crystal & symmetry & case & theory & remark & result & experiment \\
\hline
Bi₂O₂S (bismuth oxysulfide) & I4/mmm & - & r2SCAN+D3(BJ) & - & theoretical smallest direct gap 1.931 eV & - \\
2H-tantalum disulfide & P6₃/mmc & - & PBE+D3(BJ) & - & volume 18.4 Å³/atom & volume = 19.18 Å³/atom (diffraction) \\
MoTaS₄ & Cm & - & rev-vdW-DF2 & doubtful: it includes the strain energy of another functional's geometry & formation energy -1.15 eV/atom & - \\
zircon-type LuPO4 & I41/amd & neutral P-on-Lu antisite, 36-atom cell, from the pure elements & GGA-PBEsol & - & formation energy 8.88 eV & - \\